Relaxed structures from a DFT study of interstitial F in SrBi2Ta2O9 (Cmc21)

They can include metastable forms and reference structures, such as a clean host or a free molecule. Learned potentials proposed many of the starting structures, and made any amorphous part.

A periodic cell (Bi36FO162Sr18Ta36, charge +4, atomic moments summing to 0.9 μB), relaxed in r2SCAN with forces of up to 0.13 eV/Å left:
253
Lattice="12.5713 8.3291 0 12.5713 -8.3291 0 0 0 -16.6749" pbc="T T T"
Bi 7.501 -1.29 -16.575
Bi 20.043 1.616 -16.361
Bi 7.633 4.581 -16.426
Bi 17.563 -1.166 -16.306
Bi 17.57 4.419 -16.297
O 10.434 -2.71 -15.509
O 14.733 -2.7 -15.536
O 2.158 0.069 -15.513
O 22.987 0.072 -15.495
O 10.445 2.826 -15.523
O 14.71 2.859 -15.519
O 10.831 -5.522 -15.405
O 14.395 -5.521 -15.392
O 10.85 0.041 -15.421
O 14.293 0.052 -15.416
O 6.153 0.341 -15.356
O 6.802 1.59 -15.373
O 5.936 2.617 -15.409
O 10.864 5.583 -15.41
O 14.241 5.602 -15.413
O 18.839 -2.683 -15.165
O 6.245 -2.494 -15.202
O 18.857 0.129 -15.128
O 18.813 2.935 -15.12
O 8.599 4.551 -14.19
O 12.598 -7.193 -14.119
O 12.58 -1.604 -14.094
O 16.537 -1.003 -14.138
O 12.56 3.903 -14.062
O 16.509 4.644 -14.123
Ta 14.515 -6.966 -14.021
Sr 12.556 -4.129 -14.022
Ta 10.446 -1.366 -14.029
Ta 14.678 -1.371 -14.027
O 8.607 -0.955 -14.049
Sr 12.58 1.378 -14.03
Ta 22.951 1.416 -14.011
O 21.134 1.775 -14.025
Ta 10.438 4.152 -14.021
Ta 14.656 4.178 -14.018
Sr 12.532 6.906 -13.981
F 3.927 1.654 -13.81
Bi 7.542 -4.334 -13.501
Bi 20.093 -1.546 -13.537
Bi 17.607 1.226 -13.543
Bi 4.974 -1.581 -13.425
Bi 17.581 -4.302 -13.325
Bi 7.867 1.132 -13.116
O 14.692 -2.857 -12.766
O 10.487 -2.852 -12.749
O 2.067 -0.1 -12.745
O 23.055 -0.065 -12.741
O 10.346 2.672 -12.739
O 14.729 2.704 -12.742
O 10.898 -5.607 -12.64
O 14.254 -5.609 -12.631
O 10.849 -0.04 -12.624
O 14.305 -0.041 -12.624
O 10.833 5.484 -12.626
O 14.259 5.493 -12.624
O 6.263 -2.905 -12.332
O 18.815 -2.84 -12.322
O 6.336 -0.116 -12.278
O 18.869 -0.082 -12.337
O 6.366 2.678 -12.35
O 18.842 2.683 -12.325
O 8.619 -4.525 -11.371
O 16.54 -4.5 -11.395
O 3.941 -1.764 -11.371
O 21.169 -1.746 -11.351
O 12.569 1.659 -11.352
Ta 10.468 -4.173 -11.251
O 12.597 -3.925 -11.306
O 16.561 1.031 -11.282
O 12.564 7.16 -11.301
Sr 12.55 -6.961 -11.187
Ta 14.63 -4.173 -11.243
Sr 12.588 -1.408 -11.242
Ta 10.607 1.388 -11.186
Ta 14.727 1.376 -11.242
Sr 12.578 4.189 -11.209
Ta 10.453 6.924 -11.239
Ta 14.644 6.926 -11.23
O 8.669 0.973 -11.145
Bi 20.111 1.53 -10.763
Bi 7.571 -1.332 -10.661
Bi 17.598 -1.218 -10.741
Bi 5.073 1.498 -10.713
Bi 7.597 4.35 -10.691
Bi 17.588 4.272 -10.734
O 10.461 -2.698 -9.976
O 14.698 -2.69 -9.983
O 2.11 0.073 -9.968
O 23.023 0.078 -9.965
O 10.504 2.87 -9.958
O 14.67 2.852 -9.963
O 10.862 -5.493 -9.858
O 14.316 -5.495 -9.853
O 14.253 0.064 -9.858
O 10.94 0.052 -9.825
O 10.854 5.615 -9.844
O 14.284 5.603 -9.839
O 18.848 -2.688 -9.553
O 18.884 0.078 -9.55
O 6.339 2.845 -9.568
O 18.841 2.838 -9.556
O 6.285 -2.735 -9.541
O 6.286 0.042 -9.533
O 8.642 -1.03 -8.562
O 16.525 -0.997 -8.569
O 3.976 1.734 -8.569
O 8.624 4.528 -8.572
O 12.578 -7.163 -8.539
Ta 10.465 -6.924 -8.465
O 12.58 -1.652 -8.53
Ta 14.672 -1.368 -8.47
Ta 2.117 1.397 -8.457
O 21.184 1.768 -8.549
O 12.572 3.942 -8.515
Ta 14.675 4.178 -8.453
O 16.53 4.53 -8.543
Sr 12.58 -4.175 -8.428
Ta 10.512 -1.389 -8.447
Sr 12.606 1.413 -8.395
Ta 10.491 4.189 -8.438
Sr 12.571 6.961 -8.434
Bi 7.556 -4.356 -7.981
Bi 17.617 -4.323 -8.002
Bi 5.009 -1.582 -7.96
Bi 20.122 -1.539 -7.978
Bi 7.587 1.192 -8.019
Bi 17.592 1.214 -8.005
O 10.478 -2.858 -7.176
O 14.687 -2.854 -7.2
O 2.116 -0.076 -7.184
O 23.042 -0.063 -7.18
O 10.464 2.702 -7.183
O 14.692 2.696 -7.185
O 10.867 -5.6 -7.076
O 14.292 -5.61 -7.072
O 10.884 -0.056 -7.069
O 14.282 -0.057 -7.072
O 10.868 5.511 -7.062
O 14.277 5.502 -7.065
O 6.311 -2.867 -6.78
O 18.859 -2.877 -6.803
O 6.274 -0.075 -6.781
O 18.876 -0.076 -6.787
O 6.321 2.66 -6.834
O 18.83 2.693 -6.784
O 8.618 -4.559 -5.785
O 16.544 -4.53 -5.822
O 3.96 -1.764 -5.783
O 21.19 -1.757 -5.781
O 8.629 0.992 -5.786
O 16.535 0.986 -5.778
Sr 12.562 -6.94 -5.689
Ta 10.469 -4.186 -5.677
Ta 14.699 -4.162 -5.701
O 12.583 -3.953 -5.726
Sr 12.584 -1.408 -5.655
Ta 23.045 -1.386 -5.676
Ta 10.477 1.375 -5.678
Ta 14.681 1.378 -5.678
O 12.586 1.627 -5.743
Ta 14.675 6.923 -5.683
O 12.572 7.193 -5.736
Sr 12.576 4.157 -5.648
Bi 5.104 1.545 -5.34
Bi 17.602 4.309 -5.256
Bi 7.596 4.36 -5.263
Bi 7.568 -1.215 -5.231
Bi 17.571 -1.172 -5.237
Bi 20.103 1.561 -5.242
O 10.45 -2.718 -4.394
O 14.714 -2.704 -4.416
O 2.129 0.071 -4.398
O 23.003 0.075 -4.385
O 10.464 2.848 -4.404
O 14.719 2.855 -4.406
O 10.858 -5.518 -4.288
O 14.338 -5.509 -4.286
O 10.867 0.046 -4.295
O 14.288 0.054 -4.295
O 10.869 5.606 -4.299
O 14.286 5.611 -4.291
O 6.291 0.099 -4.062
O 6.287 2.912 -4.113
O 6.309 -2.712 -4.035
O 18.889 -2.658 -4.048
O 18.873 0.076 -4.004
O 18.826 2.854 -4.029
O 12.555 -7.195 -2.981
O 12.582 -1.631 -3.013
O 8.63 -1.002 -2.967
O 16.537 -1.032 -3.011
O 21.154 1.778 -2.981
O 12.593 3.936 -2.99
O 8.621 4.543 -3.019
O 16.526 4.583 -2.985
Ta 14.565 -6.935 -2.928
Sr 12.559 -4.139 -2.905
Ta 10.49 -1.369 -2.906
Ta 14.675 -1.364 -2.911
Sr 12.583 1.408 -2.891
Ta 22.993 1.409 -2.898
Ta 10.462 4.188 -2.909
Ta 14.664 4.179 -2.902
Sr 12.559 6.93 -2.893
O 3.918 1.685 -2.715
Bi 17.666 -4.156 -2.638
Bi 4.991 -1.627 -2.57
Bi 7.528 -4.356 -2.486
Bi 20.108 -1.454 -2.526
Bi 7.583 1.232 -2.521
Bi 17.575 1.226 -2.422
O 10.51 -2.838 -1.604
O 14.633 -2.841 -1.631
O 2.036 -0.062 -1.594
O 22.991 -0.056 -1.604
O 10.499 2.719 -1.625
O 14.699 2.709 -1.626
O 10.864 -5.59 -1.517
O 14.192 -5.612 -1.505
O 10.934 -0.052 -1.531
O 14.285 -0.045 -1.523
O 10.87 5.515 -1.518
O 14.245 5.509 -1.51
O 6.198 2.668 -1.429
O 6.324 -2.806 -1.264
O 18.868 -2.817 -1.331
O 6.247 -0.076 -1.336
O 18.895 -0.043 -1.233
O 18.807 2.726 -1.249
Bi 4.546 1.562 -0.59
O 16.481 -4.612 -0.414
O 8.658 0.953 -0.397
O 3.937 -1.743 -0.29
O 8.597 -4.495 -0.242
O 21.19 -1.835 -0.189
O 16.533 1.002 -0.238
O 12.591 1.624 -0.18
O 12.524 7.196 -0.156
Sr 12.534 -6.939 -0.122
Ta 10.44 -4.173 -0.125
Ta 14.636 -4.157 -0.148
O 12.587 -3.954 -0.112
Sr 12.58 -1.394 -0.106
Ta 10.474 1.364 -0.149
Ta 14.674 1.382 -0.127
Sr 12.558 4.138 -0.108
Ta 10.513 6.936 -0.111
Ta 14.675 6.914 -0.127

A periodic cell (Bi16FO72Sr8Ta16, charge -1), relaxed in r2SCAN with forces of up to 0.22 eV/Å left:
113
Lattice="0 0 -11.1166 0 11.1055 -5.5583 12.5713 -2.7764 0" pbc="T T T"
O 10.43 8.44 -15.529
O 1.698 8.389 -15.385
O 6.29 8.433 -15.096
O 12.539 3.938 -14.071
O 8.6 4.559 -14.081
O 3.938 7.315 -14.072
Ta 10.454 4.189 -13.995
Ta 2.095 6.942 -13.967
Sr 0 9.724 -13.969
Bi 4.994 3.977 -13.585
Bi 7.524 6.764 -13.503
Bi 5.011 9.538 -13.524
O 10.375 8.23 -12.753
O 10.434 2.692 -12.749
O 2.089 5.455 -12.742
O 1.632 2.731 -12.598
O 10.829 5.507 -12.607
O 1.677 8.277 -12.596
O 6.304 2.688 -12.355
O 6.24 5.457 -12.318
O 6.267 8.232 -12.317
O 3.889 3.659 -11.682
O 8.617 1.005 -11.32
O 12.539 1.628 -11.295
O 8.588 6.564 -11.297
O 12.523 7.205 -11.313
O 3.916 9.341 -11.304
Sr 12.542 -1.39 -11.203
Ta 10.477 1.389 -11.209
Sr 12.517 4.177 -11.207
Ta 10.443 6.946 -11.216
Ta 2.074 9.738 -11.205
Ta 2.152 4.174 -11.122
Bi 5.044 1.558 -10.785
Bi 7.522 4.362 -10.761
Bi 7.546 -1.189 -10.724
Bi 5.005 7.116 -10.73
O 1.855 5.859 -10.108
O 2.08 0.075 -9.95
O 10.421 2.882 -9.961
O 10.425 8.438 -9.973
O 1.565 2.764 -9.878
O 10.848 0.068 -9.817
O 10.832 5.626 -9.819
O 1.633 8.474 -9.791
O 6.284 2.875 -9.578
O 6.259 0.096 -9.547
F 3.429 4.304 -9.472
O 6.256 5.653 -9.527
O 6.272 8.419 -9.539
O 3.896 7.331 -8.569
O 12.518 -1.654 -8.477
O 8.603 -0.998 -8.547
Ta 2.094 1.413 -8.454
O 3.934 1.729 -8.515
O 12.5 3.951 -8.459
O 8.583 4.577 -8.521
Ta 2.048 6.967 -8.474
Ta 10.468 -1.375 -8.428
Sr 12.536 1.416 -8.41
Ta 10.437 4.19 -8.427
Sr 12.538 6.968 -8.397
Bi 7.556 6.78 -7.961
Bi 5.014 9.555 -7.955
Bi 7.577 1.176 -7.937
Bi 5.11 3.982 -7.924
O 2.07 -0.071 -7.182
O 10.38 2.673 -7.198
O 2.061 5.491 -7.2
O 10.444 8.24 -7.196
O 1.68 2.746 -7.068
O 1.669 8.289 -7.057
O 10.856 -0.062 -7.038
O 10.823 5.496 -7.027
O 6.27 -0.118 -6.767
O 6.286 8.255 -6.77
O 6.393 2.634 -6.704
O 6.312 5.522 -6.715
O 8.62 0.95 -5.764
O 12.526 1.653 -5.751
O 3.936 9.357 -5.78
Ta 10.463 1.389 -5.654
O 3.929 3.801 -5.703
Ta 2.094 4.17 -5.668
O 8.608 6.597 -5.748
Ta 10.455 6.948 -5.654
O 12.548 7.186 -5.735
Ta 2.087 9.704 -5.664
Sr 0.001 1.397 -5.632
Sr 12.57 4.177 -5.632
Bi 7.537 -1.234 -5.174
Bi 5.063 1.548 -5.197
Bi 7.573 4.351 -5.171
Bi 5.057 7.107 -5.197
O 2.084 0.128 -4.412
O 10.402 2.885 -4.413
O 2.076 5.655 -4.409
O 10.859 0.077 -4.255
O 1.655 2.862 -4.275
O 10.849 5.624 -4.265
O 6.267 0.08 -3.983
O 6.348 2.836 -3.998
O 6.302 5.675 -4.003
O 12.542 -1.627 -2.967
O 8.601 -1.017 -2.986
O 3.926 1.8 -3.002
Ta 10.456 -1.36 -2.882
Ta 2.074 1.448 -2.856
Sr 0.007 4.191 -2.817
Bi 7.549 1.225 -2.402
O 2.096 -0.068 -1.624
O 10.84 -0.06 -1.485
O 6.255 -0.068 -1.206

A periodic cell (Bi16FO72Sr8Ta16, charge -1), relaxed in r2SCAN with forces of up to 0.14 eV/Å left:
113
Lattice="0 0 -11.1166 0 11.1055 -5.5583 12.5713 -2.7764 0" pbc="T T T"
O 10.473 8.432 -15.552
O 1.686 8.363 -15.418
O 6.305 8.406 -15.107
O 12.547 3.896 -14.093
O 8.619 4.57 -14.09
O 3.94 7.32 -14.115
Ta 10.474 4.178 -14.016
Ta 2.098 6.942 -14.022
Sr 0.012 9.729 -14
Bi 5.041 4.013 -13.512
Bi 7.541 6.773 -13.516
Bi 5.027 9.532 -13.521
O 10.413 2.676 -12.768
O 2.109 5.463 -12.763
O 10.452 8.222 -12.784
O 1.711 2.726 -12.627
O 10.863 5.491 -12.625
O 1.674 8.275 -12.639
O 6.322 2.707 -12.338
O 6.277 5.46 -12.32
O 6.277 8.212 -12.321
O 12.523 1.582 -11.388
O 8.631 0.989 -11.326
O 3.936 3.842 -11.313
O 8.615 6.583 -11.345
O 12.551 7.196 -11.319
O 3.929 9.322 -11.344
Sr 0.018 1.379 -11.214
Ta 10.488 1.373 -11.236
Ta 2.092 4.157 -11.244
Sr 12.534 4.15 -11.219
Ta 10.471 6.937 -11.241
Ta 2.082 9.675 -11.224
Bi 5.118 1.52 -10.764
Bi 7.561 -1.228 -10.749
Bi 7.593 4.352 -10.744
Bi 5.045 7.125 -10.703
O 1.812 5.703 -10.074
O 2.093 0.065 -9.963
O 10.462 2.857 -9.976
O 10.444 8.426 -9.997
O 1.633 8.369 -9.866
O 10.877 0.061 -9.835
O 1.694 2.843 -9.845
O 10.836 5.615 -9.85
O 6.441 2.781 -9.602
O 6.28 0.041 -9.529
O 6.327 5.653 -9.542
O 6.308 8.439 -9.53
F 3.65 5.419 -8.672
O 3.852 7.754 -8.593
O 12.57 -1.634 -8.53
Ta 10.498 -1.378 -8.453
O 8.633 -1.031 -8.545
Ta 2.122 1.384 -8.469
O 3.966 1.72 -8.543
O 12.525 3.978 -8.508
O 8.625 4.556 -8.544
Ta 2.161 6.892 -8.497
Sr 12.569 1.417 -8.433
Ta 10.489 4.175 -8.444
Sr 0.004 9.697 -8.429
Bi 5.192 3.904 -7.953
Bi 5.018 9.595 -7.968
Bi 7.619 1.14 -7.941
Bi 7.574 6.778 -7.947
O 2.095 -0.063 -7.171
O 10.443 2.657 -7.204
O 10.445 8.196 -7.227
O 10.889 -0.072 -7.062
O 1.694 2.752 -7.088
O 1.848 5.579 -7.058
O 1.685 8.279 -7.085
O 10.837 5.48 -7.038
O 6.285 -0.133 -6.762
O 6.293 8.261 -6.775
O 6.309 5.485 -6.742
O 6.47 2.602 -6.647
O 8.646 0.907 -5.778
O 3.953 3.856 -5.843
O 12.563 7.187 -5.759
O 3.95 9.347 -5.782
Ta 10.488 1.37 -5.662
O 12.522 1.581 -5.667
Ta 2.114 4.155 -5.698
O 8.615 6.597 -5.736
Sr 0.025 6.91 -5.69
Ta 10.473 6.932 -5.671
Ta 2.092 9.669 -5.712
Sr 0.022 1.385 -5.65
Bi 7.589 -1.227 -5.167
Bi 5.117 1.536 -5.186
Bi 7.572 4.342 -5.152
Bi 5.051 7.109 -5.203
O 2.107 0.058 -4.393
O 10.386 2.866 -4.425
O 2.111 5.6 -4.376
O 10.846 0.04 -4.264
O 1.73 2.818 -4.301
O 10.872 5.608 -4.283
O 6.341 0.125 -4.002
O 6.313 2.893 -3.96
O 6.26 5.643 -3.978
O 12.569 -1.635 -2.967
O 8.61 -1.03 -2.978
O 3.967 1.746 -2.97
Ta 10.47 -1.388 -2.891
Ta 2.123 1.394 -2.905
Sr 0.009 4.149 -2.888
Bi 7.596 1.235 -2.367
O 2.114 -0.073 -1.623
O 10.841 -0.097 -1.494
O 6.313 -0.03 -1.154

A periodic cell (Bi36FO162Sr18Ta36, charge +1), relaxed in r2SCAN:
253
Lattice="12.5713 8.3291 0 12.5713 -8.3291 0 0 0 -16.6749" pbc="T T T"
Bi 7.536 -1.207 -16.33
Bi 17.597 -1.218 -16.309
Bi 5.032 1.565 -16.34
Bi 20.111 1.565 -16.31
Bi 7.535 4.332 -16.325
Bi 17.602 4.332 -16.31
O 10.46 2.874 -15.555
O 10.452 -2.691 -15.536
O 14.681 -2.697 -15.528
O 2.113 0.081 -15.521
O 23.006 0.112 -15.512
O 14.694 2.854 -15.524
O 10.866 -5.489 -15.398
O 14.266 -5.497 -15.404
O 10.873 0.061 -15.411
O 14.269 0.052 -15.405
O 10.872 5.627 -15.39
O 14.279 5.609 -15.398
O 6.298 -2.684 -15.12
O 18.839 -2.692 -15.121
O 6.268 0.096 -15.137
O 18.871 0.089 -15.12
O 6.296 2.867 -15.13
O 18.843 2.867 -15.116
O 12.564 -7.186 -14.091
O 12.568 -1.628 -14.091
O 8.619 -1 -14.123
O 16.521 -1.009 -14.124
O 3.945 1.776 -14.112
O 21.192 1.788 -14.103
O 12.573 3.918 -14.091
O 8.619 4.542 -14.117
O 16.526 4.545 -14.11
Ta 10.471 -6.909 -13.998
Ta 14.671 -6.924 -14.015
Sr 12.575 -4.146 -14.001
Ta 10.465 -1.374 -14.023
Ta 14.671 -1.377 -14.022
Sr 12.569 1.395 -13.996
Ta 10.467 4.178 -14.022
Ta 14.677 4.175 -14.011
Sr 12.58 6.951 -13.981
Bi 17.592 -4.34 -13.563
Bi 5.018 -1.57 -13.557
Bi 7.534 1.21 -13.556
Bi 7.539 -4.34 -13.54
Bi 20.111 -1.575 -13.542
Bi 17.602 1.207 -13.533
O 10.451 -2.859 -12.753
O 14.682 -2.855 -12.748
O 2.11 -0.078 -12.741
O 23.021 -0.073 -12.739
O 10.455 2.698 -12.746
O 14.691 2.696 -12.742
O 10.891 -5.6 -12.618
O 14.258 -5.607 -12.626
O 10.867 -0.056 -12.629
O 14.272 -0.055 -12.631
O 10.871 5.495 -12.627
O 14.266 5.494 -12.624
O 6.261 -0.097 -12.368
O 6.284 2.681 -12.359
O 6.294 -2.863 -12.34
O 18.834 -2.874 -12.347
O 18.874 -0.097 -12.339
O 18.842 2.684 -12.338
O 16.515 -4.56 -11.351
O 8.622 -4.558 -11.345
O 12.57 -3.917 -11.303
O 3.946 -1.783 -11.344
O 21.191 -1.79 -11.344
O 8.613 0.997 -11.336
O 16.525 1.002 -11.338
O 12.57 1.624 -11.311
O 12.565 7.173 -11.306
Sr 12.576 -6.961 -11.209
Ta 10.47 -4.188 -11.248
Ta 14.665 -4.179 -11.241
Sr 12.575 -1.398 -11.228
Ta 10.459 1.368 -11.242
Ta 14.676 1.368 -11.247
Sr 12.565 4.147 -11.218
Ta 10.466 6.922 -11.239
Ta 14.673 6.922 -11.239
Bi 7.506 -1.245 -10.805
Bi 17.6 -1.224 -10.761
Bi 4.983 1.575 -10.816
Bi 20.112 1.551 -10.766
Bi 7.53 4.337 -10.777
Bi 17.597 4.322 -10.764
O 10.447 -2.701 -9.981
O 14.696 -2.706 -9.966
O 2.108 0.064 -9.962
O 23.021 0.067 -9.961
O 14.669 2.833 -9.957
O 14.27 -5.506 -9.852
O 10.879 0.044 -9.854
O 14.277 0.04 -9.857
O 10.459 2.83 -9.942
O 10.868 -5.502 -9.849
O 10.867 5.595 -9.844
O 14.268 5.591 -9.85
O 6.295 -2.704 -9.566
O 18.835 -2.701 -9.571
O 6.208 0.058 -9.622
O 18.874 0.079 -9.56
O 6.275 2.84 -9.589
O 18.836 2.845 -9.562
O 8.623 -1.002 -8.586
O 16.522 -1.015 -8.564
O 3.947 1.761 -8.579
O 21.19 1.771 -8.56
O 8.615 4.538 -8.565
O 16.524 4.503 -8.571
O 12.568 -7.186 -8.533
Ta 10.469 -6.932 -8.459
Ta 14.674 -6.932 -8.462
O 12.572 -1.64 -8.54
Ta 10.457 -1.406 -8.501
Ta 14.673 -1.383 -8.465
Sr 12.602 1.394 -8.492
O 12.564 3.912 -8.509
Ta 10.461 4.179 -8.46
Ta 14.673 4.171 -8.465
Sr 12.575 -4.165 -8.439
Sr 12.574 6.949 -8.439
Bi 7.443 1.201 -8.142
Bi 7.535 -4.362 -7.985
Bi 17.586 -4.348 -7.978
Bi 4.996 -1.592 -7.992
Bi 20.105 -1.584 -7.974
Bi 17.617 1.199 -7.996
O 10.448 -2.856 -7.2
O 14.68 -2.855 -7.185
O 2.122 -0.074 -7.18
O 23.037 -0.077 -7.176
O 14.674 2.703 -7.168
O 10.867 -5.607 -7.071
O 14.272 -5.611 -7.073
O 10.906 -0.071 -7.09
O 14.28 -0.047 -7.07
O 10.418 2.718 -7.134
O 10.871 5.498 -7.068
O 14.294 5.506 -7.081
O 6.263 -2.904 -6.778
O 18.81 -2.867 -6.79
O 6.248 -0.133 -6.846
O 18.871 -0.099 -6.774
O 6.295 2.649 -6.805
O 18.842 2.668 -6.784
O 8.608 0.726 -5.987
O 16.522 -4.556 -5.802
O 8.614 -4.546 -5.778
O 12.57 -3.938 -5.757
O 3.956 -1.781 -5.778
O 21.198 -1.768 -5.782
Ta 10.582 1.303 -5.765
O 12.537 1.629 -5.791
O 12.581 7.166 -5.751
Sr 12.569 -6.956 -5.66
Ta 10.465 -4.181 -5.684
Ta 14.674 -4.187 -5.683
Ta 2.112 -1.397 -5.679
Sr 12.6 -1.437 -5.665
O 16.535 1.033 -5.742
Ta 14.704 1.363 -5.684
Sr 12.63 4.19 -5.691
Ta 10.468 6.923 -5.678
Bi 7.461 -1.352 -5.239
Bi 17.616 -1.249 -5.195
Bi 5.024 1.534 -5.218
Bi 20.111 1.546 -5.199
Bi 7.536 4.289 -5.204
Bi 17.567 4.287 -5.197
O 8.755 1.795 -5.005
O 10.469 -2.688 -4.43
O 14.687 -2.705 -4.414
O 2.114 0.07 -4.4
O 23.037 0.063 -4.396
O 14.627 2.839 -4.399
F 10.801 2.915 -4.402
O 10.862 -5.502 -4.29
O 14.276 -5.504 -4.291
O 10.895 0.079 -4.291
O 14.251 0.053 -4.303
O 10.893 5.586 -4.281
O 14.283 5.597 -4.288
O 6.286 0.073 -4.058
O 6.256 -2.734 -3.992
O 18.838 -2.7 -3.989
O 18.888 0.061 -3.989
O 18.828 2.838 -4.006
O 6.262 2.863 -4.012
O 8.672 4.434 -3.094
O 12.571 -7.177 -2.974
O 12.572 -1.635 -2.98
O 8.625 -1.008 -3.037
O 16.513 -1.003 -3.012
O 3.954 1.755 -3.003
O 21.191 1.761 -3.002
O 16.524 4.511 -2.996
Ta 10.471 -6.931 -2.897
Ta 14.678 -6.924 -2.898
Sr 12.569 -4.158 -2.88
Ta 10.465 -1.378 -2.91
Ta 14.666 -1.38 -2.903
O 12.577 3.957 -2.895
Ta 14.675 4.177 -2.889
Sr 12.6 6.975 -2.877
Sr 12.604 1.402 -2.85
Ta 10.522 4.263 -2.804
Bi 7.539 1.199 -2.473
Bi 7.531 -4.361 -2.415
Bi 17.597 -4.345 -2.426
Bi 5.013 -1.577 -2.399
Bi 20.084 -1.542 -2.427
Bi 17.591 1.203 -2.424
O 10.462 2.67 -1.689
O 10.448 -2.857 -1.642
O 14.685 -2.856 -1.633
O 2.109 -0.075 -1.624
O 23.033 -0.08 -1.62
O 14.699 2.691 -1.626
O 10.871 -5.609 -1.508
O 14.275 -5.605 -1.51
O 10.874 -0.061 -1.517
O 14.274 -0.056 -1.512
O 10.847 5.514 -1.462
O 14.293 5.506 -1.503
O 6.293 -2.882 -1.22
O 18.848 -2.877 -1.23
O 6.261 -0.107 -1.243
O 18.871 -0.102 -1.233
O 6.293 2.685 -1.228
O 18.835 2.669 -1.218
O 8.619 -4.556 -0.231
O 16.519 -4.548 -0.211
O 12.566 -3.924 -0.197
O 3.953 -1.763 -0.218
O 21.191 -1.753 -0.202
O 8.626 1 -0.215
O 16.527 0.992 -0.223
O 12.579 1.635 -0.201
O 12.562 7.185 -0.185
Sr 12.577 -6.939 -0.096
Ta 10.468 -4.175 -0.125
Ta 14.673 -4.176 -0.122
Ta 2.102 -1.394 -0.114
Sr 12.57 -1.398 -0.102
Ta 23.023 -1.351 -0.072
Ta 10.467 1.373 -0.132
Ta 14.679 1.372 -0.117
Sr 12.602 4.16 -0.063

A periodic cell (Bi16FO72Sr8Ta16, charge +1), relaxed in r2SCAN with forces of up to 0.17 eV/Å left:
113
Lattice="0 0 -11.1166 0 11.1055 -5.5583 12.5713 -2.7764 0" pbc="T T T"
O 10.411 8.401 -15.482
O 1.694 8.352 -15.4
O 6.297 8.353 -15.116
O 8.576 4.499 -14.177
O 3.941 7.303 -14.1
O 12.535 3.965 -14.002
Ta 10.422 4.199 -14.04
Ta 2.099 6.95 -13.995
Sr 0.009 9.699 -14.02
Bi 7.428 6.74 -13.702
Bi 4.984 3.944 -13.494
Bi 5.026 9.511 -13.542
O 10.393 2.728 -12.728
O 2.126 5.486 -12.708
O 10.672 8.342 -12.728
O 1.69 2.732 -12.624
O 10.711 5.537 -12.589
O 1.701 8.294 -12.608
O 6.293 8.188 -12.351
O 6.258 2.637 -12.3
O 6.293 5.434 -12.309
O 9.296 8.011 -12.312
O 8.624 0.97 -11.285
Sr 0.016 1.355 -11.257
Ta 10.453 1.433 -11.282
O 12.56 1.656 -11.335
O 3.929 3.762 -11.314
O 3.966 9.348 -11.302
Ta 2.077 4.144 -11.223
Sr 0.003 6.932 -11.209
O 12.516 7.127 -11.248
Ta 2.139 9.686 -11.217
Ta 10.557 6.897 -11.148
Bi 7.525 -1.221 -10.786
F 8.586 6.351 -10.751
Bi 5.041 7.043 -10.768
Bi 4.964 1.487 -10.744
Bi 7.461 4.185 -10.725
O 2.092 0.041 -9.92
O 10.954 0.076 -9.88
O 10.461 2.839 -9.934
O 2.076 5.597 -9.919
O 10.487 8.369 -9.894
O 1.667 2.799 -9.843
O 10.879 5.569 -9.801
O 1.699 8.36 -9.838
O 6.231 0.037 -9.559
O 6.309 8.351 -9.563
O 6.229 2.79 -9.528
O 6.213 5.551 -9.54
Ta 10.49 -1.235 -8.583
O 8.636 -0.933 -8.608
O 12.542 -1.654 -8.506
O 3.921 1.721 -8.531
O 12.564 3.929 -8.465
O 8.583 4.463 -8.501
O 3.948 7.298 -8.537
Ta 2.069 1.389 -8.44
Sr 0.028 4.216 -8.42
Ta 10.437 4.154 -8.416
Ta 2.099 6.95 -8.44
Sr 0.004 9.711 -8.389
Bi 7.503 1.196 -7.97
Bi 4.959 3.951 -7.955
Bi 7.493 6.701 -7.986
Bi 5.02 9.5 -8.002
O 2.128 5.473 -7.15
O 2.047 -0.077 -7.135
O 10.861 -0.024 -7.087
O 1.685 2.727 -7.062
O 10.45 2.697 -7.144
O 1.708 8.276 -7.052
O 10.431 8.274 -7.136
O 10.824 5.509 -7.049
O 6.256 -0.126 -6.783
O 6.251 2.663 -6.752
O 6.203 5.438 -6.772
O 6.279 8.207 -6.785
O 8.608 0.991 -5.759
O 3.95 9.334 -5.757
Sr 12.569 -1.4 -5.65
Ta 10.457 1.357 -5.666
O 12.562 1.621 -5.738
O 3.926 3.754 -5.736
Ta 2.077 4.146 -5.658
Sr 12.555 4.158 -5.653
O 8.585 6.539 -5.735
Ta 10.423 6.932 -5.67
O 12.551 7.163 -5.719
Ta 2.099 9.692 -5.662
Bi 7.529 -1.228 -5.203
Bi 4.982 1.539 -5.168
Bi 7.478 4.277 -5.225
Bi 4.984 7.097 -5.248
O 2.082 0.047 -4.372
O 10.473 2.831 -4.372
O 2.058 5.602 -4.355
O 10.873 0.021 -4.291
O 1.67 2.8 -4.282
O 10.854 5.605 -4.269
O 6.233 0.056 -3.983
O 6.276 2.82 -3.971
O 6.179 5.588 -4.039
O 8.609 -1.007 -2.985
O 3.929 1.765 -2.978
O 12.56 -1.641 -2.919
Ta 10.455 -1.365 -2.873
Ta 2.073 1.395 -2.886
Sr 12.567 1.421 -2.886
Bi 7.492 1.183 -2.445
O 2.095 -0.07 -1.587
O 10.863 -0.03 -1.507
O 6.243 -0.116 -1.218
